Computed values

Ge₃NbO₈ [Cmmm] was studied in DFT-PBEsol, where its average volume per atom equals 9.5 A^3/atom.
Within BEEF-vdW, BaNb₃O₈ [C2/m] is found to have an average volume per atom of 18.2 A^3/atom.
Within r2SCAN-L, CsPbCO₃F [P6̄m2] is found to have an average volume per atom of 18.1 A^3/atom. In the lab, CsPbCO3F (P-6m2) shows a volume of 18.35 Å³/atom (293 K, diffraction).
Rb2MgIBr3 [Immm] (at 3 GPa) was studied in DFT-PBEsol, where its average volume per atom equals 32.3 A^3/atom.
FeB-type ZrGe was studied in MACE-MPA-0 (machine-learned potential), where its average volume per atom equals 18.9 A^3/atom.
FeCo₈ [I4/mmm] (ε_[100] = +1.6%, uniaxial) was studied in PET-OMat-S (machine-learned potential), where its average volume per atom equals 11.0 A^3/atom.
Ag₂MoO₄ [Fd3̄m] was studied in DFT-r2SCAN, where its average volume per atom equals 14.4 A^3/atom. Measurements on it find a volume of 14.45 Å³/atom (298 K, diffraction).
Within DFT-PBEsol, HfZr₂Zn₃ [P4/mmm] is found to have an average volume per atom of 17.6 A^3/atom.
LuAuSi [P6̄m2] (ε_[0001] = +0.75%, uniaxial) was studied in DFT-PBEsol, where its average volume per atom equals 18.7 A^3/atom. Experimentally, unstrained LuAuSi (P-6m2) has a volume of 18.79 Å³/atom (diffraction).
HfSSe [C2/m] (at 1.5 GPa) was studied in rev-vdW-DF2, where its average volume per atom equals 22.5 A^3/atom.
Sc₂Ti₆N [Fm3̄m] (ε_[001] = -3%, uniaxial) was studied in DFT-r2SCAN, where its average volume per atom equals 16.8 A^3/atom.
Nb₃Ni₂ [P6₃/mmc] was studied in DFT-r2SCAN, where its average volume per atom equals 16.5 A^3/atom.